Calculated properties

We ran r2SCAN meta-GGA on a CoPd4Ni3(11-20) slab in P3m1 (6.6 Å thin film) and found that its density of states within about 0.2 eV of the Fermi energy is 0.991 states/eV per atom, its spin polarization near the Fermi level is -63.53 % and its max. atomic spin moment ms is 2.194 Bohr magnetons. We ran DFT (PBEsol) on SrPb2C3O9 in C2 and found that its effective mass of electrons is 1.18 mₑ. We ran HSE06 hybrid DFT on a RbSnCl3(010) slab in Amm2 (11.4 Å thin film) (remark: doubtful: the cells may differ in a second way, such as a distortion that only some of them made, so their differences needn't come from the stated change) and found that its ionization potential (IP) is 5.87 eV. We ran DFT (PBEsol) on CaMg5Ga2 in C2/m and found that its unit-cell edge length a is 9.339 Å, its b is 10.48 Å, its lattice constant c is 4.116 Å, its ρ is 2.764 g cm⁻³, its average nearest-neighbor distance is 2.807 Å and its average distance from Ga to its 9 nearest neighbors is 2.900 Å. We ran HSE06 hybrid DFT on H substituting for O in Ca3SiO in Imma (1 in 6) (remark: doubtful: it includes the strain energy of another functional's geometry) and found that its substitution energy E_sub is 6.44 eV. We ran r2SCAN meta-GGA on a neutral Cu vacancy (12-fold site) in Cu7Zn2 in P-62m (27-atom cell) and found that its mean radial shift ⟨Δr⟩ of the defect's first neighbours (negative if inward) is -0.035 Å and its largest host-atom relaxation distance is 0.265 Å. When neutral V_O (3-fold site) in Ba2BiNbO6 in R3 (supercell of 30 atoms) is calculated with DD-RSH-CAM, the computed widest DOS gap near the Fermi level EF is 3.132 eV and the computed gap between the highest occupied and lowest unoccupied levels is 3.132 eV. Experimentally, Ba2BiNbO6 (double perovskite, R-3) has a band gap of 2.8 eV (film, 300 K, UV-vis-NIR absorption). We ran r2SCAN meta-GGA on As_Te in Cu2HgGeSe2Te2 in C2 (1-in-8 replacement) and found that its density of states within about 0.4 eV of the Fermi energy is 0.290 states/eV per atom. We ran HSEsol on V2CrMn in P4/mmm and found that its density of states within about 0.4 eV of the Fermi energy is 0.468 states/eV per atom. We ran r2SCAN meta-GGA on Nb_Sn in Cu3Sn in P63/mmc (1-in-6 replacement) (remark: doubtful) and found that its substitution energy E_sub is 1.28 eV. When a Co2ZnGe(110) slab in P4/mmm (8.0 Å thin film) is calculated with HISS, the E_vac − EF is 4.71 eV. We ran DD-r2SCANH on Pd_Sc in wolframite-type ScTaO4 in P2/c (1-in-4 replacement) and found that its computed gap between the highest occupied and lowest unoccupied levels is 1.950 eV, its total spin moment per cell is 1 Bohr magnetons and its max. atomic spin moment ms is 0.684 Bohr magnetons.